Relaxed structures from a DFT study of SnO2 (P42/mnm) with Se on 1.04% of the O sites (5.7×10²⁰ cm⁻³); periodic array of neutral dopants, at the undoped r2SCAN lattice

They can include metastable forms, forms that only their symmetry keeps from distorting, and reference structures, such as a clean host or a free molecule. Many lattices were held, and may come from another functional.

A doped cell (95 O, 1 Se and 48 Sn atoms), relaxed in r2SCAN on the undoped crystal's lattice:
144
Lattice="-9.5187 9.5187 0 -9.5187 -9.5187 0 9.5187 0 9.6027" pbc="T T T"
Se -8.559 -7.735 0
O -11.022 -6.165 0
Sn -14.254 -4.774 0
Sn -9.491 -4.742 0
Sn -4.746 -4.747 0
O -12.832 -3.298 0
O -8.072 -3.257 0
O -3.337 -3.323 0
O -6.201 -1.47 0
O -15.761 -1.425 0
O -10.976 -1.448 0
Sn -14.269 0.004 0
Sn -9.519 0.002 0
Sn -4.763 -0.013 0
O -12.826 1.467 0
O -8.065 1.459 0
O -3.325 1.457 0
O -15.639 3.312 0
O -10.986 3.308 0
O -6.204 3.308 0
Sn -9.53 4.756 0
O -8.084 6.227 0
O -11.081 7.896 0
Sn -9.669 9.201 0
O -10.453 -3.832 1.595
O -5.689 -3.844 1.625
Sn -11.899 -2.381 1.591
Sn -7.14 -2.38 1.61
Sn -2.436 -2.435 1.647
O -13.353 -0.926 1.598
O -8.589 -0.915 1.597
O -3.84 -0.939 1.607
O -1.084 0.759 1.631
O -15.164 0.944 1.616
O -10.45 0.925 1.597
O -5.684 0.921 1.595
Sn -11.9 2.382 1.607
Sn -7.133 2.383 1.586
Sn -2.384 2.356 1.601
O -13.349 3.846 1.627
O -8.59 3.841 1.592
O -3.83 3.827 1.606
O -10.464 5.665 1.608
O -5.675 5.679 1.588
Sn -7.128 7.121 1.604
O -8.644 8.502 1.637
Sn -6.994 -7.03 1.717
O -8.456 -5.491 1.663
Sn -9.517 -4.729 3.211
Sn -4.741 -4.739 3.232
O -3.317 -3.304 3.247
O -8.083 -3.246 3.231
O -10.969 -1.454 3.185
O -6.203 -1.45 3.203
O -1.455 -1.493 3.215
Sn -14.263 -0.002 3.209
Sn -9.521 -0.003 3.193
Sn -4.758 0.006 3.201
Sn -0.011 0.007 3.205
O -12.819 1.462 3.212
O -8.075 1.453 3.165
O -3.334 1.481 3.216
O 1.459 1.48 3.231
O -10.963 3.302 3.204
O -6.214 3.301 3.186
O -1.41 3.273 3.177
Sn -9.511 4.759 3.2
Sn -4.757 4.759 3.193
O -8.045 6.198 3.205
O -3.306 6.222 3.191
O -6.214 8.075 3.188
O -6.154 -6.202 3.315
Sn -2.367 -7.13 4.809
O -8.589 -5.677 4.809
O -3.801 -5.66 4.822
O -5.676 -3.818 4.821
O -0.936 -3.844 4.799
Sn -11.887 -2.369 4.777
Sn -7.132 -2.359 4.811
Sn -2.369 -2.369 4.826
Sn 2.386 -2.359 4.792
O -13.347 -0.922 4.802
O -8.591 -0.905 4.805
O -3.828 -0.922 4.801
O 0.928 -0.905 4.797
O -10.45 0.919 4.792
O -5.696 0.913 4.797
O -0.931 0.919 4.811
O 3.822 0.913 4.805
Sn -7.164 2.358 4.752
Sn -2.367 2.389 4.794
O -8.589 3.842 4.794
O -3.801 3.859 4.78
O -5.676 5.7 4.782
O -0.936 5.675 4.804
Sn 2.354 2.358 4.851
O -6.154 3.317 6.287
O -3.334 -8.038 6.387
O -6.214 -6.217 6.417
O -1.41 -6.246 6.426
Sn -4.757 -4.76 6.41
Sn 0.002 -4.729 6.392
O -8.045 -3.32 6.398
O -3.306 -3.296 6.412
O 1.436 -3.246 6.371
O -10.974 -1.493 6.388
O -1.451 -1.454 6.417
O 3.316 -1.45 6.4
O -6.214 -1.444 6.415
Sn -9.529 0.007 6.398
Sn -4.745 -0.002 6.394
Sn -0.003 -0.003 6.409
Sn 4.76 0.006 6.402
O -8.06 1.48 6.372
O -3.301 1.462 6.391
O 1.443 1.453 6.438
O -1.444 3.302 6.399
Sn -4.741 4.78 6.371
Sn 0.008 4.759 6.403
O -3.317 6.214 6.356
O 1.063 -5.491 7.94
Sn -6.994 2.488 7.885
O -1.084 -8.759 7.971
Sn -2.384 -7.163 8.002
O -3.83 -5.691 7.997
O -5.675 -3.839 8.015
O -0.935 -3.832 8.007
O 3.83 -3.844 7.978
Sn -7.128 -2.398 7.999
Sn -2.38 -2.381 8.012
Sn 2.379 -2.38 7.993
O -8.644 -1.017 7.965
O -3.834 -0.926 8.005
O 0.93 -0.915 8.005
O 5.679 -0.939 7.996
O -5.645 0.944 7.987
O -0.931 0.925 8.006
O 3.835 0.921 8.008
Sn -2.381 2.382 7.996
Sn 2.385 2.383 8.017
O -3.83 3.846 7.975
O 0.929 3.841 8.011
O -0.946 5.665 7.994
Sn -2.436 7.083 7.956

A doped cell (95 O, 1 Se and 48 Sn atoms), relaxed in r2SCAN on the undoped crystal's lattice:
144
Lattice="-9.5187 9.5187 0 -9.5187 -9.5187 0 9.5187 0 9.6027" pbc="T T T"
Se -8.13 -8.13 0
O -10.937 -6.242 0
O -6.154 -6.154 0
Sn -14.272 -4.753 0
Sn -9.487 -4.767 0
Sn -4.744 -4.744 0
O -12.824 -3.305 0
O -8.055 -3.29 0
O -3.336 -3.336 0
O -1.619 -1.619 0
O -10.97 -1.452 0
O -6.205 -1.472 0
O -15.761 -1.419 0
Sn -0.269 -0.269 0
Sn -14.285 0.032 0
Sn -9.518 0.001 0
Sn -4.764 -0.013 0
O -3.313 1.449 0
O -12.809 1.463 0
O -8.062 1.457 0
O -10.991 3.314 0
O -6.206 3.313 0
Sn -9.532 4.755 0
O -8.069 6.205 0
O -8.504 -5.57 1.648
O -10.448 -3.841 1.589
O -5.682 -3.842 1.634
Sn -11.899 -2.381 1.587
Sn -7.138 -2.382 1.609
O -13.36 -0.93 1.589
O -8.591 -0.924 1.596
O -3.849 -0.946 1.608
O -1.063 0.795 1.628
O -10.443 0.928 1.596
O -5.682 0.923 1.593
O -15.088 1.015 1.648
Sn -11.901 2.381 1.609
Sn -7.133 2.385 1.582
Sn -2.383 2.368 1.6
O -13.36 3.837 1.634
O -8.595 3.837 1.593
O -3.824 3.838 1.592
O -10.465 5.669 1.608
O -5.68 5.695 1.592
Sn -7.151 7.136 1.6
O -8.723 8.455 1.628
Sn -6.98 -6.98 1.746
Sn -2.444 -2.444 1.655
Sn -9.519 -4.736 3.209
Sn -4.732 -4.732 3.243
O -8.069 -3.273 3.224
O -10.97 -1.451 3.179
O -1.475 -1.475 3.217
O -6.21 -1.447 3.205
Sn -14.255 -0.001 3.209
Sn -9.522 -0.003 3.193
Sn -4.759 0.008 3.2
Sn 0.001 0.001 3.2
O -12.792 1.45 3.224
O -8.072 1.447 3.157
O -3.326 1.477 3.208
O 1.475 1.475 3.234
O -10.966 3.308 3.205
O -6.214 3.305 3.179
O -1.419 3.281 3.18
Sn -9.511 4.76 3.2
Sn -4.756 4.763 3.186
O -8.041 6.192 3.208
O -3.298 6.221 3.187
O -6.238 8.1 3.18
O -6.166 -6.166 3.349
O -3.309 -3.309 3.257
Sn -7.166 2.352 4.74
Sn -2.362 -7.132 4.812
O -3.801 -5.662 4.831
O -5.662 -3.801 4.831
O -0.929 -3.836 4.801
Sn -11.883 -2.365 4.771
Sn -7.132 -2.362 4.812
Sn -2.365 -2.365 4.832
Sn 2.387 -2.362 4.791
O -8.596 -0.916 4.8
O -3.836 -0.929 4.801
O 0.923 -0.916 4.803
O -10.435 0.923 4.8
O -5.686 0.921 4.793
O -0.916 0.923 4.803
O 3.832 0.921 4.809
Sn -2.362 2.387 4.791
O -8.597 3.832 4.793
O 0.921 3.832 4.809
O -3.801 3.857 4.772
O -5.662 5.717 4.772
O -0.929 5.683 4.802
O -3.836 8.589 4.802
Sn 2.352 2.352 4.862
O -6.166 3.353 6.253
O -3.309 6.209 6.346
O -3.326 -8.041 6.394
O -6.214 -6.214 6.423
O -1.419 -6.238 6.423
Sn -4.756 -4.756 6.417
Sn -0.001 -4.736 6.394
O -8.041 -3.326 6.394
O -3.298 -3.298 6.416
O 1.45 -3.273 6.379
O -10.994 -1.475 6.385
O -1.451 -1.451 6.424
O -6.238 -1.419 6.423
O 3.308 -1.447 6.398
Sn -9.518 0.001 6.402
Sn -4.736 -0.001 6.394
Sn -0.003 -0.003 6.41
Sn 4.76 0.008 6.402
O -3.273 1.45 6.379
O 1.447 1.447 6.446
O -8.044 1.475 6.369
O -1.447 3.308 6.398
Sn -4.732 4.786 6.36
Sn 0.008 4.76 6.402
Sn -6.98 2.539 7.856
Sn -2.444 7.075 7.948
O -1.063 -8.723 7.975
Sn -2.383 -7.151 8.003
O -3.824 -5.68 8.011
O 1.015 -5.57 7.955
O -5.68 -3.824 8.011
O -0.93 -3.841 8.013
O 3.837 -3.842 7.969
Sn -7.151 -2.383 8.003
Sn -2.381 -2.381 8.016
Sn 2.381 -2.382 7.994
O -8.723 -1.063 7.975
O -3.841 -0.93 8.013
O 0.928 -0.924 8.007
O 5.669 -0.946 7.994
O -0.924 0.928 8.007
O 3.837 0.923 8.01
O -5.57 1.015 7.955
Sn -2.382 2.381 7.994
Sn 2.385 2.385 8.02
O -3.842 3.837 7.969
O 0.923 3.837 8.01
O -0.946 5.669 7.994
